Computed values

[PBE+D3] CsGeB₃O₇ in Pna2₁: ΔEf = -2.3 eV/atom
[HSEsol] skutterudite Os₄EuSb₁₂: ΔEf = -0.3 eV/atom
[PBE+D3] bismuthinite (bismuth sulfide) in Pnma: cell volume per atom = 24 Å³ per atom; vs measured: volume 25.35 Å³/atom (diffraction)
[RPBE] monoclinic nickel diphosphide: cell volume per atom = 15 Å³ per atom; vs measured: volume 14.59 Å³/atom (diffraction)
[AM05] NaCl-type sodium iodide: TO phonon frequency at Γ = 103 1/cm; vs measured: zone-centre TO phonon 117 cm⁻¹ (infrared reflectivity oscillator fit)
[LDA] rock-salt uranium monoxide: a = 4.764 Å; vs measured: a = 4.91 Å (rock salt, sample also contained U)
[r2SCAN with its own U and V] iridium disulfide in Pnma, r2SCAN-optimized structure: theoretical VBM–CBM gap = 0.5 eV; vs measured: optical gap 0.9 eV (orthorhombic, polycrystal, p-type)
[AM05] Ga₄Mn in Im-3m (remark: in its own antiferromagnetic order): magnetic moment per atom = 0.0 μB/atom